DFT results

Formula & Symmetry & Case & measured & Method & Remark & Result \\
\hline
SrCa5S6 & C2/m & Sb-for-S substitution (site 1 of 2), 1 out of 18 & - & r2SCAN+D3(BJ) & - & calculated widest gap near the Fermi level 1.279 eV; calculated gap between filled and empty levels 0.183 eV \\
LaBiO3 & P21/c & - & - & r2SCAN & - & calculated widest gap near the Fermi level 2.348 eV; calculated gap between filled and empty levels 2.348 eV \\
α-Si3N4 & - & Mn-for-Si substitution (site 1 of 2), 1 out of 24 & undoped Si3N4 (P31c): optical gap = 5.6 eV (powder, diffuse reflectance edge) & PBEsol & doubtful & calculated widest gap near the Fermi level 1.348 eV \\
Ba2AuO2Cl & R-3m & - & - & HSE06 & - & calculated widest gap near the Fermi level 3.635 eV; calculated gap between filled and empty levels 3.635 eV \\